First-principles data

Formula	Space group	Method	Result	experiment
Zn<sub>2</sub>Te<sub>3</sub>O<sub>8</sub>	C2/c	HSE06, corrected for spin-orbit coupling	ΔH<sub>f</sub> -1.2 eV atom⁻¹	formation enthalpy -1722 kJ/mol (powder, 298.15 K, acid-solution calorimetry in 5 N HCl)
naquite (FeSi)	-	PBE	unit-cell edge length a 4.447 Å	a = 4.489 Å (B20, 298 K)
SbSeI	Pnma	r²SCAN+D3	unit-cell edge length a 8.859 Å; b 4.140 Å; c-axis lattice parameter 10.525 Å	a = 8.708, b = 4.131, c = 10.422 Å (on the paper's own axes)
Ca<sub>5</sub>(BO<sub>3</sub>)<sub>3</sub>F	Cm	r2SCAN	energy required to separate the solid into free neutral atoms 6.29 eV atom⁻¹	-
cubic RbCaF<sub>3</sub>	-	revPBE+D3	ΔH<sub>f</sub> -3.5 eV atom⁻¹	-
orthorhombic SiS<sub>2</sub>	-	rev-vdW-DF2	ΔH<sub>f</sub> -0.7 eV atom⁻¹	formation enthalpy -250.6 kJ/mol (298 K)
AlAs (aluminum arsenide)	-	PBEsol	unit-cell edge length a 5.676 Å	a = 5.662 Å (sphalerite, 298 K)
tetragonal Mn<sub>2</sub>Sb	P4/nmm	PBE	unit-cell edge length a 3.931 Å; c-axis lattice parameter 6.430 Å	a = 4.1 Å